Relaxed structures from a DFT study of Mo on Y's site in Y3Al5O12 (Ia-3d)

They can include metastable forms and reference structures, such as a clean host or a free molecule. Learned potentials proposed many of the starting structures, and made any amorphous part.

A periodic cell (Al20MoO48Y11, net moment 1 μB), relaxed in DD-RSH-CAM:
80
Lattice="6.0052 6.0052 -6.0052 6.0052 6.0052 6.0052 6.0052 -6.0052 -6.0052" pbc="T T T"
O 11.719 0.601 -10.168
Al 10.54 -0.001 -9.011
O 13.238 2.354 -8.626
O 9.386 1.203 -8.424
Al 12.021 2.976 -7.506
O 8.426 3.365 -7.206
O 7.796 -0.36 -6.596
O 6.604 -4.222 -6.372
O 11.415 1.782 -6.367
O 12.595 4.201 -6.37
Al 9.004 -1.506 -6.01
Y 9.01 1.498 -6.009
Al 8.999 4.5 -5.979
Y 15.016 4.505 -6.008
Al 6.018 6 -5.986
O 6.59 1.803 -5.647
O 10.227 -0.371 -5.442
O 7.782 5.62 -5.35
O 13.801 6.364 -5.42
O 8.414 -2.638 -4.79
O 14.431 2.639 -4.811
O 9.607 3.36 -4.787
Y 6.029 -3.034 -4.497
Al 6.016 3.027 -4.51
Y 12.011 3.002 -4.504
O 6.365 -0.581 -4.217
O 12.379 0.584 -4.22
O 11.635 5.417 -4.209
O 8.644 1.212 -3.592
O 15.391 4.801 -3.593
O 9.304 7.162 -3.608
O 4.816 2.426 -3.368
O 7.233 3.65 -3.39
O 13.225 8.419 -3.365
Al 3.013 -3.002 -3.007
Y 4.504 0 -3.006
Al 7.504 -0.001 -3.006
Y 10.511 -0.001 -3.006
Al 3.013 3.001 -3.004
Al 8.999 3.023 -3.01
Mo 7.508 6.004 -3.006
Al 10.482 6.004 -3.005
Y 13.513 6.004 -3.005
Al 8.999 8.986 -3.001
O 4.816 -2.428 -2.643
O 10.795 2.435 -2.635
O 13.225 3.59 -2.646
O 8.644 -1.213 -2.419
O 2.645 1.211 -2.424
O 9.303 4.847 -2.403
O 6.365 0.58 -1.794
O 5.714 5.403 -1.849
O 11.635 6.592 -1.802
Y 6.029 3.032 -1.515
Al 12.018 3.002 -1.5
Y 12.011 9.006 -1.506
O 8.413 2.637 -1.22
O 3.591 3.364 -1.209
O 9.607 8.648 -1.224
O 7.782 6.389 -0.661
O 4.194 -0.363 -0.577
O 10.227 0.369 -0.569
O 11.424 4.207 -0.365
Al 5.997 0.001 -0.003
Y 2.982 1.491 0.028
Al 9.004 1.504 -0.002
Y 8.988 4.513 -0.033
Al 6.018 6.009 -0.026
Al 12.002 6.002 -0.002
Al 8.999 7.509 -0.032
O 5.419 1.797 0.359
O 6.604 4.22 0.361
O 11.415 10.227 0.356
O 10.199 6.367 0.571
O 9.597 2.64 1.202
Al 6.013 3.001 1.494
O 8.65 4.792 2.418
O 4.79 3.568 2.629
Al 7.512 6.005 2.999
O 6.374 5.419 4.213

A periodic cell (Al20MoO48Y11, net moment 3 μB), relaxed in DD-RSH-CAM with forces of up to 0.11 eV/Å left:
80
Lattice="6.0052 6.0052 -6.0052 6.0052 6.0052 6.0052 6.0052 -6.0052 -6.0052" pbc="T T T"
O 11.75 0.652 -10.14
Al 10.56 -0.001 -9.011
Al 9.012 3.008 -9.001
O 13.228 2.61 -8.63
O 9.395 1.198 -8.416
Al 11.996 3.047 -7.497
O 8.416 3.368 -7.197
O 7.795 -0.372 -6.613
O 6.621 -4.216 -6.36
O 11.428 1.792 -6.395
O 12.572 4.234 -6.335
Al 9.017 -1.503 -6.034
Y 9.008 1.489 -6.019
Al 8.999 4.493 -5.967
Y 15.014 4.514 -5.997
Al 6.023 6.003 -5.964
Al 11.994 6.011 -5.993
O 6.566 1.77 -5.681
O 10.244 -0.369 -5.484
O 13.8 6.376 -5.404
O 7.783 5.605 -5.305
O 8.442 -2.619 -4.804
O 14.421 2.635 -4.82
O 9.618 3.344 -4.791
Y 6.026 -2.995 -4.484
Al 5.991 2.957 -4.519
Y 12.011 2.996 -4.504
O 6.362 -0.575 -4.218
O 12.385 0.578 -4.234
O 11.62 5.421 -4.2
O 8.685 1.164 -3.621
O 15.4 4.805 -3.6
O 9.266 7.178 -3.574
O 4.771 2.391 -3.382
O 7.222 3.394 -3.387
O 13.224 8.422 -3.364
Al 8.985 -2.96 -2.992
Y 4.494 0 -3.006
Al 7.511 -0.001 -3.006
Y 10.526 0 -3.006
Al 8.985 2.959 -3.019
Mo 7.583 6.004 -3.005
Al 10.471 6.004 -3.006
Y 13.515 6.004 -3.005
O 4.772 -2.393 -2.63
O 10.801 2.418 -2.633
O 13.224 3.587 -2.647
O 8.685 -1.165 -2.39
O 2.63 1.206 -2.415
O 9.265 4.831 -2.437
O 5.745 5.352 -1.877
O 6.362 0.574 -1.793
O 11.62 6.588 -1.811
Y 6.026 2.993 -1.529
Al 12.02 2.995 -1.496
Y 12.011 9.012 -1.506
O 8.441 2.617 -1.207
O 3.593 3.354 -1.226
O 9.618 8.665 -1.221
O 7.783 6.405 -0.706
O 4.177 -0.355 -0.567
O 10.244 0.367 -0.527
O 11.415 4.21 -0.376
Y 2.979 1.506 0.009
Al 9.018 1.502 0.023
Y 8.985 4.499 -0.015
Al 6.023 6.005 -0.048
Al 11.994 5.998 -0.018
Al 8.999 7.516 -0.044
O 6.621 4.214 0.348
O 5.41 1.794 0.369
O 11.428 10.217 0.384
O 10.182 6.358 0.562
O 9.598 2.65 1.22
Al 6.015 3.009 1.49
O 8.635 4.797 2.409
O 4.796 3.586 2.628
Al 7.504 6.004 3
Al 9.012 9.001 2.99
O 6.38 5.425 4.228

A periodic cell (Al20MoO48Y11, charge -1, net moment 4 μB), relaxed in HSE06 with forces of up to 0.16 eV/Å left:
80
Lattice="6.0052 6.0052 -6.0052 6.0052 6.0052 6.0052 6.0052 -6.0052 -6.0052" pbc="T T T"
O 11.727 0.642 -10.208
Al 10.585 0.003 -9.012
O 13.234 2.606 -8.633
O 9.413 1.199 -8.422
Al 12.007 3.046 -7.496
O 8.422 3.335 -7.239
O 7.806 -0.362 -6.629
O 6.61 -4.194 -6.391
O 11.412 1.805 -6.382
O 12.614 4.235 -6.339
Al 9.03 4.492 -6.05
Al 9.023 -1.498 -6.031
Y 9.021 1.498 -6.016
Y 15.027 4.513 -6.005
O 6.609 1.778 -5.681
O 7.801 5.628 -5.608
O 10.244 -0.368 -5.437
O 13.812 6.376 -5.392
O 8.421 -2.617 -4.816
O 14.427 2.678 -4.782
O 9.623 3.378 -4.808
Y 6.04 -3.004 -4.49
Al 6.001 2.967 -4.524
Y 12.014 3.01 -4.503
O 6.392 -0.588 -4.221
O 12.349 0.632 -4.188
O 11.623 5.418 -4.202
O 9.312 7.207 -3.65
O 8.687 1.185 -3.636
O 15.418 4.814 -3.6
O 4.782 2.39 -3.381
O 7.229 3.408 -3.388
O 13.229 8.393 -3.374
Al 3.018 -3.007 -3.011
Al 8.992 -2.997 -3.004
Y 4.509 0.005 -3.008
Al 7.527 0.003 -3.008
Y 10.519 0.004 -3.008
Al 3.018 3.014 -3.004
Al 8.992 3.003 -3.012
Mo 7.516 6 -3.014
Al 10.45 6.009 -3.008
Y 13.522 6.01 -3.007
O 4.783 -2.382 -2.635
O 10.792 2.435 -2.635
O 13.229 3.626 -2.642
O 8.687 -1.177 -2.38
O 2.632 1.219 -2.415
O 9.309 4.813 -2.368
O 6.392 0.595 -1.794
O 5.718 5.367 -1.809
O 11.623 6.6 -1.813
Y 6.037 3.012 -1.527
Al 12.012 3.026 -1.505
Y 12.014 9.006 -1.512
O 8.421 2.627 -1.2
O 3.615 3.367 -1.227
O 9.623 8.639 -1.208
O 4.244 -0.37 -0.622
O 10.244 0.376 -0.576
O 11.414 4.228 -0.365
O 7.801 6.39 -0.406
Al 0.033 0 -0.008
Al 6.007 0.007 0.003
Y 2.987 1.485 -0.001
Al 9.024 1.507 0.015
Y 8.992 4.531 -0.009
Al 6.038 6.013 -0.003
Al 12.011 6.006 -0.013
Al 9.028 7.526 0.034
O 5.409 1.786 0.354
O 6.61 4.201 0.375
O 11.413 10.214 0.367
O 10.248 6.384 0.612
O 9.621 2.647 1.216
Al 6.006 2.986 1.495
O 8.637 4.794 2.405
O 4.787 3.579 2.625
Al 7.504 6.009 2.997
O 6.344 5.381 4.178

A periodic cell (Al20MoO48Y11, charge -1), relaxed in DD-RSH-CAM with forces of up to 0.12 eV/Å left:
80
Lattice="6.0052 6.0052 -6.0052 6.0052 6.0052 6.0052 6.0052 -6.0052 -6.0052" pbc="T T T"
O 11.641 0.661 -10.213
Al 10.55 0.004 -9.014
O 13.267 2.44 -8.622
O 9.382 1.208 -8.425
Al 12.031 2.989 -7.51
O 8.432 3.36 -7.211
O 7.812 -0.351 -6.604
O 6.615 -4.212 -6.386
O 11.412 1.792 -6.375
O 12.602 4.207 -6.363
Al 9.013 -1.503 -6.016
Y 9.022 1.508 -6.009
Al 9.003 4.505 -5.992
Y 15.025 4.509 -6.012
Al 6.016 6.011 -5.98
O 6.597 1.807 -5.657
O 10.226 -0.364 -5.432
O 7.768 5.618 -5.44
O 13.815 6.366 -5.418
O 8.416 -2.623 -4.796
O 14.438 2.651 -4.811
O 9.624 3.371 -4.795
Y 6.039 -3.055 -4.489
Al 6.028 3.028 -4.512
Y 12.014 3.007 -4.511
O 6.375 -0.565 -4.219
O 12.373 0.597 -4.214
O 11.652 5.421 -4.212
O 9.393 7.208 -3.664
O 8.662 1.209 -3.602
O 15.389 4.804 -3.597
O 4.821 2.431 -3.37
O 7.262 3.589 -3.398
O 13.225 8.419 -3.363
Al 3.02 -2.998 -3.013
Y 4.516 0.003 -3.007
Al 7.517 0.005 -3.008
Y 10.516 0.004 -3.008
Al 3.021 3.006 -3.003
Al 9.016 3.034 -3.007
Mo 7.516 5.99 -2.995
Al 10.486 6.01 -3.007
Y 13.52 6.009 -3.009
Al 9.012 8.982 -3.009
O 13.225 3.598 -2.653
O 4.817 -2.421 -2.645
O 10.81 2.427 -2.64
O 8.665 -1.196 -2.414
O 2.652 1.213 -2.441
O 9.399 4.804 -2.349
O 6.374 0.572 -1.797
O 5.631 5.349 -1.804
O 11.652 6.598 -1.802
Al 12.023 3.012 -1.502
Y 6.041 3.063 -1.524
Y 12.015 9.014 -1.506
O 8.415 2.628 -1.221
O 3.576 3.352 -1.208
O 9.623 8.648 -1.22
O 4.205 -0.357 -0.582
O 10.226 0.373 -0.583
O 7.769 6.397 -0.587
O 11.455 4.208 -0.351
Y 8.99 4.522 -0.065
Al 6.005 0.009 -0.005
Al 9.013 1.51 0
Al 6.015 6.008 -0.034
Al 12.011 6.004 -0.005
Al 9.003 7.512 -0.027
Y 2.985 1.487 0.053
O 5.447 1.805 0.341
O 6.615 4.221 0.372
O 11.41 10.227 0.358
O 10.209 6.369 0.57
O 9.582 2.661 1.197
Al 6.018 3.001 1.492
O 8.657 4.8 2.429
O 4.804 3.584 2.63
Al 7.512 6.009 2.997
O 6.365 5.417 4.199

A periodic cell (Al20MoO48Y11, charge -1, net moment 4 μB), relaxed in DD-RSH-CAM:
80
Lattice="6.0052 6.0052 -6.0052 6.0052 6.0052 6.0052 6.0052 -6.0052 -6.0052" pbc="T T T"
O 11.714 0.632 -10.21
Al 10.575 0.003 -9.013
O 13.232 2.629 -8.637
O 9.406 1.201 -8.433
Al 12.006 3.05 -7.5
O 8.436 3.333 -7.236
O 7.812 -0.36 -6.614
O 6.598 -4.194 -6.388
O 11.428 1.81 -6.382
O 12.6 4.232 -6.337
Al 9.03 4.496 -6.054
Al 9.024 -1.501 -6.029
Y 9.026 1.497 -6.012
Y 15.031 4.515 -6.009
O 6.595 1.781 -5.684
O 7.804 5.633 -5.631
O 10.239 -0.365 -5.453
O 13.817 6.373 -5.407
O 8.432 -2.621 -4.815
O 14.441 2.68 -4.785
O 9.607 3.378 -4.814
Y 6.038 -3.01 -4.493
Al 6 2.963 -4.521
Y 12.01 3.008 -4.501
O 6.389 -0.573 -4.215
O 12.346 0.618 -4.188
O 11.629 5.429 -4.205
O 8.69 1.184 -3.622
O 15.411 4.812 -3.588
O 9.324 7.207 -3.639
O 4.783 2.402 -3.374
O 7.226 3.388 -3.384
O 13.223 8.408 -3.371
Al 3.015 -3.004 -3.013
Al 8.993 -2.998 -3.003
Y 4.511 0.004 -3.008
Al 7.531 0.004 -3.008
Y 10.519 0.004 -3.009
Al 3.015 3.012 -3.003
Al 8.993 3.005 -3.013
Mo 7.515 6.004 -3.015
Al 10.46 6.01 -3.008
Y 13.521 6.009 -3.007
O 4.783 -2.394 -2.641
O 10.796 2.45 -2.638
O 13.223 3.61 -2.644
O 8.691 -1.175 -2.393
O 2.636 1.212 -2.431
O 9.321 4.813 -2.379
O 6.389 0.58 -1.8
O 5.706 5.378 -1.81
O 11.629 6.589 -1.811
Y 6.036 3.018 -1.521
Al 12.011 3.025 -1.502
Y 12.009 9.01 -1.514
O 8.432 2.629 -1.201
O 3.598 3.361 -1.224
O 9.607 8.64 -1.202
O 4.242 -0.364 -0.61
O 10.239 0.373 -0.561
O 11.431 4.225 -0.36
O 7.804 6.385 -0.385
Al 0.032 -0.001 -0.007
Al 6.01 0.009 0
Y 2.988 1.49 0.005
Al 9.024 1.509 0.013
Y 8.992 4.524 -0.016
Al 6.037 6.014 -0.004
Al 12.015 6.004 -0.011
Al 9.03 7.522 0.038
O 5.427 1.788 0.349
O 6.598 4.201 0.373
O 11.428 10.207 0.366
O 10.247 6.376 0.6
O 9.604 2.652 1.214
Al 6.007 2.988 1.492
O 8.641 4.801 2.42
O 4.791 3.563 2.628
Al 7.499 6.009 2.997
O 6.34 5.394 4.177
